CsCdInTe$_{3}$ [C2/c] by HSEsol → atomic volume 40 Å³/atom [expt.: volume 39.58 Å³/atom (293 K, diffraction)]
YBCO (Ba2YCu3O7) by RPBE → bulk modulus 89 GPa [expt.: bulk modulus 125 GPa (adiabatic; optimal oxygen content, O7-δ)]
chalcopyrite zinc silicon diarsenide, single point on the r2SCAN geometry by r2SCAN with independent particles and r2SCAN's gap (remark: at long wavelengths) → refr. index 3.34, optical anisotropy Δn 0.0249 [expt.: refractive index 3.19 (chalcopyrite, at 10600 nm)]
titanium silicocarbide MAX phase by r2SCANh → atomic volume 12 Å³/atom [expt.: volume 11.96 Å³/atom (diffraction)]